DFT results

compound, space group, system, functional, calculated minimum vertical band gap [eV], measured
CaSnO3 (calcium stannate), Amm2, -, GW (G0W0 from PBE), 4.329, -
AlGa2Sb2As, P3m1, -, HSE06@PBE, 0.828, -
Zn4CdMgO6, P2/m, +0.8% biaxial strain in the (001) plane, revPBE, 1.119, -
SiO2, P6222, -, HSE06@PBE, 7.644, "SiO2 (P42/mnm): optical gap 8.75 eV (single crystal, 290 K, optical absorption threshold)"
Zn2SSe, P3m1, +3% biaxial strain in the (0001) plane, HSE06 hybrid DFT, 2.350, -
ScB5N6, Amm2, -, revPBE, 1.236, -
AlLu2ScO6, P-6m2, -, HSEsol, 4.630, -
Cs2Ge2Cl3Br3, Cm, at 1 GPa, HSE06@PBE, 0.939, -
GaScBa2O4F2, I4/mmm, -0.5% biaxial strain in the (110) plane, DFT-LDA, 3.526, -
ordered Sn0.5Si0.5C, P3m1, on the lattice of PbSiC2, GW (G0W0 from PBE), 2.216, -
FeNaN, P6_3mc, +1% biaxial strain in the (10-10) plane, DFT-LDA, 0.614, -
Cd3ZnTe4, Cm, +3% biaxial strain in the (001) plane, GLLB-SC, 1.132, -